DFT results

Co2Pt2Cu [Imm2, no. 44] by SOGGA -> electronic density of states near the Fermi level (within about 0.2 eV) 1.049 states/eV per atom, degree of spin polarisation around EF -60.46 %, maximum local spin moment 1.779 Bohr magnetons
Bi3Se4 [R-3m, no. 166], I replacing Se (6-fold site), substitution level 1/16 by MACE-MPA-0 (machine-learned potential) (remark: doubtful: it includes the strain energy of another functional's geometry) -> energy of substitution 0.78 eV
Pd7CuAs2 [I4/mmm], (100) surface, 4.0 Å film by HSEsol (remark: doubtful) -> WF 4.75 eV
(100)-oriented inverse perovskite Ba3GeO surface [Pnma, no. 62], d_slab = 11.3 Å by r2SCAN -> computed band gap 0.16 eV [experiment: bulk Ba3GeO (orthorhombic inverse perovskite, Pnma): band gap 0.58 eV (ceramic, 300 K, diffuse reflectance)]
(11-20)-oriented PtNi2Si4 surface [R-3m, no. 166], d_slab = 9.2 Å by HSE06 (remark: doubtful: it includes the strain energy of another functional's geometry) -> γ_surf 1.61 J/m²
MgWRh2 [P4/mmm, no. 123] by PBEsol+DMFT -> largest long-lived d-shell local moment in the paramagnetic state 0.046 Bohr magnetons, maximum instantaneous local moment of a d shell 1.172 Bohr magnetons, m*/m_band 1.062
CrPtNi6 [Fmmm, no. 69] by HISS -> computed band gap 0.00 eV
Pt2PdB [Cmcm] by TM -> electronic density of states near the Fermi level (within about 0.2 eV) 0.478 states/eV per atom
L12 VPd3 by OFR2 -> net magnetization 0.31 μB/atom
W5Ag3 [Immm], (010) surface, 11.3 Å film by PBEsol -> γ_surf 2.34 J/m²
AuIn2 [Fm-3m], Y substituting for Au, 1 in 8 by AM05 (remark: doubtful) -> electronic density of states near the Fermi level (within about 0.4 eV) 0.367 states/eV per atom
CdHgZnS3 [P21, no. 4], Ag replacing Hg, substitution level 1/6 by BLYP (remark: doubtful: it includes the strain energy of another functional's geometry) -> energy of substitution 1.23 eV